Computed values

Sr₂In₂O₂Te₃ in C2/m by HISS → calculated direct band gap 1.754 eV, orientationally averaged effective hole mass (harmonic average) 0.308 m_e
Li₂CdPbBr₆ in R3 by r2SCAN → orientationally averaged effective hole mass (harmonic average) 1.448 m_e
Cu₂HgTe₂ in Pmmn by SG4 (remark: doubtful) → DOS within ~0.2 eV of E_F 0.365 states/eV per atom
NaLiAl₂Te₄ in I-4 by LDA → ΔE_f -0.64 eV/atom
Ti₂Al in I4/mmm by PBEsol → DOS within ~0.2 eV of E_F 0.658 states/eV per atom, mean magnitude of the group velocity on the Fermi surface 3.147 10⁵ m/s, direction-averaged ω_p 3.529 eV, basal-plane Drude plasma energy ħω_p 4.179 eV, Drude plasma energy ħω_p along the c axis 1.554 eV, directionally averaged resistivity–mean free path product 15.16 10⁻¹⁶ Ω m²
CoPt8 in I4/mmm, at 10 GPa by PBEsol → spin polarization near the Fermi level -33.16 %, largest atomic spin magnetic moment 2.067 μB
PtTe in R-3m by N12-SX → calculated bandgap 0.00 eV; vs experiment: band gap 0 eV (a metal, no gap)
InGaAl₂N₄ in I-42m, -2.4% biaxial strain in the (001) plane by vdW-DF-C09 → calculated direct band gap 2.097 eV
ScIn₃GaN₅ in R3m by HSE06 → calculated bandgap 1.43 eV
BeZnGeTe4 in I-4 by HSE06 → ρ 5.440 g/cm3, mean nearest-neighbour distance 2.507 Å, cell length a 5.909 Å, cell parameter along the c axis 11.50 Å, average distance from the Zn site to its 4 nearest neighbors 2.675 Å
BaAuZn2 in R3m by r²SCAN+SOC → ΔE_f -0.45 eV/atom
Mg₂Zn₂STe₂Se in Pm, on the lattice of Cd2Zn2STe2Se by PBEsol → softest optical mode frequency at q = 0 (negative if unstable) 40.84 cm⁻¹
Fe3Si in Fm-3m, -0.8% uniaxial strain along [001] by LDA+SOC → magnetic moment 1.20 Bohr magnetons per atom; vs experiment: unstrained Fe3Si (DO3, Fm-3m): saturation moment per atom 1.2 μB (extrapolated to 0 K)
Ca₃PN₃ in P4/mmm by PET-MAD-S 1.6 (machine-learned potential) → softest optical mode frequency at q = 0 (negative if unstable) -418.8 cm⁻¹
CaPdSiN in P4/nmm by HSE06 → calculated bandgap 0.00 eV
Cd₄Zn₂SeS₃Te₂ in C2, -4.5% biaxial strain in the (001) plane by Stillinger-Weber (force field) → strain energy 30.97 meV per atom, ⟨σ_∥⟩ (tension positive) -4.500 GPa
ScHfNi in P4/nmm, on the lattice of YHfNi by r2SCAN → mean nearest-neighbour distance 2.603 Å, average distance from the Sc site to the atoms in its nearest-neighbour shell 2.600 Å
Sr₂PdPtSn₆ in Amm2 by r²SCAN+SOC → DOS within ~0.2 eV of E_F 0.339 states/eV per atom
B20 nickel monosilicide in P2₁3, -3% biaxial strain in the (001) plane by r2SCAN (remark: without LO-TO splitting) → highest optical phonon frequency at Γ 407 cm⁻¹; vs experiment: NiSi (Pnma): highest zone-centre phonon 398 cm⁻¹ (film, Raman scattering at room temperature)
Ba₈Ge₂AsP in I4/mmm by PBEsol+D3(BJ) → DOS within ~0.4 eV of E_F 0.636 states/eV per atom
CuSnP₂ in I-42d by MN15-L → DOS within ~0.2 eV of E_F 0.497 states/eV per atom
PrAuGe in P63mc by PET-OMat-S (machine-learned potential) → ΔE_f -0.84 eV/atom
WRuCoNi in Pmmm, +1% biaxial strain in the (001) plane by PET-OMat-S (machine-learned potential) → softest optical mode frequency at q = 0 (negative if unstable) 103.6 cm⁻¹
HfZrMg10 in C2/m by SCAN+rVV10 → ΔE_f 0.08 eV/atom
Lu₂ScS₄ in Cm by r2SCAN → calculated bandgap 0.00 eV
Sn₅Ge₂Si₃ in Imm2 by WC → calculated bandgap 0.00 eV
SrCu in R-3m by r2SCAN → softest optical mode frequency at q = 0 (negative if unstable) 68.44 cm⁻¹
LiScSTe in P3m1 by PBEsol → calculated bandgap 0.81 eV
Sr₂SnAgN in P4/mmm by mBEEF → average volume per atom 25.3 Å³ per atom
α-SnS in Pnma, +3% biaxial strain in the (001) plane by HSE06 (remark: without LO-TO splitting) → highest optical phonon frequency at Γ 301 cm⁻¹
Ti₃Zn₂Ga in P4/mmm by r2SCAN → average volume per atom 15.3 Å³ per atom
AuCrO₂ in R-3m by HSE06 (remark: not the ground state) → magnetic moment 0.75 Bohr magnetons per atom